HSE06@PBE gives a two-dimensional structure of InS a calculated band gap Eg of 2.66 eV.
MACE-MPA-0+D3(BJ) (machine-learned potential) gives ordered Cs0.5Rb0.5O (#47) (superlattice with 2/2 periodicity) an E_f of -1.23 eV/atom.
DFT (PBE) predicts that SnPbZrRuO6 (#160) (superlattice with 1/1 periodicity) has a calculated band gap Eg of 0.00 eV.
DFT (PBEsol) gives ordered Mg0.5Zn0.5SnSe2 (#6) (superlattice with 1/1 periodicity) an E_f of -0.56 eV/atom.
DFT (PBEsol) gives ordered Al0.5In0.5B2P2As (#115) (superlattice with 1/1 periodicity) a theoretical density of 4.080 g/cm3, an average nearest-neighbor distance ⟨dNN⟩ of 2.099 angstrom, a unit-cell edge length a of 3.464 angstrom, a c of 15.55 angstrom, an In–neighbour distance averaged over the 4 closest atoms of 2.470 angstrom and an Al–neighbour distance averaged over the 4 closest atoms of 2.314 angstrom.
DFT (PBEsol) gives SnCdSeS (R-3m) (4 + 4 superlattice) an E_f of -0.46 eV/atom.
DFT (PBEsol) predicts that ordered Li2InSb0.5As0.5 (#51) (superlattice with 2/2 periodicity) (remark: doubtful) has an average DOS within approximately ±0.4 eV of the Fermi level of 0.314 states/eV per atom.
PET-MAD-S 1.6 (machine-learned potential) predicts that ordered Ta0.5Nb0.5C (#150) has an E_f of -0.30 eV/atom.
DFT (PBE) gives CoPt (#129) (superlattice with 4/4 periodicity) an E_f of 0.00 eV/atom. In the lab, CoPt (P4/mmm) shows a formation enthalpy of -25 kJ/mol (thermochemical compilation).
DFT (r2SCAN) predicts that ScInGa2O6 (#187) (superlattice with 2/2 periodicity) has a directional harmonic mean hole mass ⟨1/mh*⟩⁻¹ of 2.829 m_e.
DFT (PBE) predicts that InBN2 (#156) has a directional harmonic mean hole mass ⟨1/mh*⟩⁻¹ of 0.358 m_e and a largest normal-mode wavenumber at the simulation cell's Brillouin-zone center of 1125 1/cm.
DFT (r2SCAN) predicts that a sheet of Zn2PBr (remark: doubtful: it includes the strain energy of another functional's geometry) has an E_f of -0.52 eV/atom.
DFT (PBEsol) gives BAlSbAs (Pc) (2 + 2 superlattice) a calculated band gap Eg of 0.00 eV.
DFT (PBE) gives Sn2TeSe (P4/mmm) a calculated band gap Eg of 0.00 eV.
rSCAN predicts that PtPdSi (#119) has an average DOS within approximately ±0.4 eV of the Fermi level of 0.404 states/eV per atom.
DFT-LDA predicts that MnFeNi (#107) (remark: doubtful: it includes the strain energy of another functional's geometry) has an E_f of 0.00 eV/atom.